Computed values

| Compound | Space group | System | experiment | Theory | Remark | Result |
|---|---|---|---|---|---|---|
| LiZn2ScO4 (lithium zinc scandium oxide) | Aem2 | - | - | rigid-ion Morse (force field) | doubtful: it relaxed to a cell whose proportions differ from the given one's by over 8% | shear modulus (Hill average) 24.22 GPa; Young's modulus (Hill average) 66.91 GPa; highest zone-centre vibration of the computed cell 764.3 cm⁻¹; energy relative to the I-42m order 9.384 meV/atom; Poisson's ratio (Hill average) 0.381; longitudinal speed of sound in a polycrystal 5.463 km/s |
| BaTaO2 (barium tantalum oxide) | C2/m | - | - | HSE12 | - | calculated band gap 0.0 eV |
| SrCrF6 (strontium chromium fluoride) | R-3m | - | - | PBEsol+SOC | - | largest spin moment on one atom 1.902 μB; largest orbital moment on one atom, in size 0.145 μB |
| ZrO2 (zirconium oxide) | P4_2/nmc | - | - | r2SCAN meta-GGA | - | mean electron mass 0.83 electron masses |
| Ca2Al2Te5 (calcium aluminum telluride) | P-3m1 | (0001)-plane biaxial strain: +0.8% | - | rev-vdW-DF2 | - | energy relative to the unstrained cell 0.846 meV/atom; mean in-plane stress, positive in tension 0.526 GPa |
| Cu2CdSnSeTe3 | Cm | uniaxial strain ∥ [100]: -3% | - | r2SCAN meta-GGA | - | longest distance from Te to its first shell of neighbours 2.823 Å; mean transverse strain 0.936 % |
| YRu2Hg3 | P6/mmm | on the lattice of YRu2Zn3 | - | HSE06 hybrid DFT | - | elastic constant C13 238.4 GPa; elastic constant C33 557.6 GPa; elastic constant C44 113.7 GPa; largest spin moment on one atom 0.921 μB; Poisson's ratio (Hill average) 0.379; longitudinal speed of sound in a polycrystal 5.324 km/s |
| Hf2S2SeTe | P2_1/m | - | - | DFT-LDA | - | calculated band gap 0.0 eV |
| akimotoite (MgSiO3) | - | -4.5% axial strain along [1-100] at fixed cross-section | - | r2SCAN meta-GGA | - | hole mass (harmonic mean over directions) 1.449 m_e; energy relative to the unstrained cell 28.85 meV/atom; uniaxial stress, positive in tension -23.69 GPa |
| Mn4SSe3 | Amm2 | - | - | r2SCAN meta-GGA | not the ground state | calculated band gap 0.7 eV |
| elpasolite Cs2AgBiBr6 | - | (111)-plane biaxial strain: +1% | Cs2AgBiBr6 (Fm-3m): smallest direct gap 2.5 eV (film, optical absorption) | HSE06@PBE | - | calculated smallest direct gap 3.189 eV |
| Ag2BiGaSe4 (silver bismuth gallium selenide) | P-1 | P-1-ordered | - | DFT (PBEsol) | - | volume 26 Å³ per atom |
| MgCdZnSnS4 | I-4 | - | - | r2SCAN meta-GGA | - | volume 25 Å³ per atom |
| intermetallic Ni2Cu2Al3 | I4mm | (001)-plane biaxial strain: -1.2% | - | r²SCAN+rVV10 | - | density of states within about 0.2 eV of the Fermi level 0.319 states/eV per atom; energy relative to the unstrained cell 1.316 meV/atom; mean in-plane stress, positive in tension -1.433 GPa |
| BeZn6S7 (beryllium zinc sulfide) | R3m | - | - | r2SCAN meta-GGA | - | onset of strong absorption (10 per μm) 4.290 eV; reflectance at 589 nm 17.85 %; refractive index at 589 nm 2.463; extinction coefficient at 589 nm 0.000; refractive index at 193 nm 3.596; extinction coefficient at 193 nm 2.004 |
| Sr2YFeO6 (strontium yttrium iron oxide) | Fm-3m | - | - | HSE06 hybrid DFT | - | net moment 0.3 μB per atom |
| LiLu2RuO6 | C2/m | on the lattice of LiLa2RuO6 | - | r2SCAN meta-GGA | - | net moment 0.3 μB per atom |
| B19 WIr | - | uniaxial strain ∥ [001]: -1.2% | - | OFR2 | - | calculated band gap 0.0 eV |
| intermetallic YAu2GaAl | P4/nmm | (001)-plane biaxial strain: -1.6% | - | r2SCAN meta-GGA | - | density of states within about 0.2 eV of the Fermi level 0.455 states/eV per atom; mean in-plane stress, positive in tension -1.550 GPa |
| UFeS3 (uranium iron sulfide) | Cmcm | uniaxial strain ∥ [001]: +1.6% | - | DFT (PBEsol) | - | density of states within about 0.2 eV of the Fermi level 1.377 states/eV per atom; spin polarisation near the Fermi level 88.40 %; largest spin moment on one atom 1.648 μB; energy relative to the unstrained cell 1.616 meV/atom; uniaxial stress, positive in tension 1.830 GPa |
| intermetallic V5Co7 | C2/m | - | - | PET-OMat-S (machine-learned potential) | - | bulk modulus 205 GPa |
| BeAg2PbS4 | I-42m | - | - | DFT (PBEsol) | without LO-TO splitting | top optical phonon 564 cm⁻¹ |
| intermetallic WRh3 | P6_3/mmc | - | - | MS1 | - | density of states within about 0.2 eV of the Fermi level 0.707 states/eV per atom |
| In3SiN | Cmcm | - | - | MACE-MPA-0 (machine-learned potential) | - | bulk modulus 58 GPa |